Simulation summary

C2N2Te (Cmce) by optPBE-vdW => cell volume per atom 23 Å³ per atom
Se (R-3m, No. 166) by HSE06+D3(BJ) => cell volume per atom 24 Å³ per atom [experiment: Se (P21/c): volume 28.47 Å³/atom (173 K, diffraction)]
Al2B4N3As3 (Amm2, No. 38) by BEEF-vdW => cell volume per atom 16 Å³ per atom
Hf2Ti2Al3 (P6/mmm, No. 191), +3% uniaxial deformation along [1-100] by SevenNet-l3i5 (machine-learned potential) => cell volume per atom 18 Å³ per atom
Sn3AsO4F3 (R3, No. 146) by DFT (PBEsol) => cell volume per atom 17 Å³ per atom
RbInAs (C2/m, No. 12) by MACE-MPA-0 (machine-learned potential) => cell volume per atom 34 Å³ per atom
Zr10PdPt (C2/m, No. 12) by EAM (force field) => cell volume per atom 22 Å³ per atom
Ni5Cu3In4 (P3m1, No. 156), at 12 gigapascals by CHGNet 0.3.0 (machine-learned potential) => cell volume per atom 13 Å³ per atom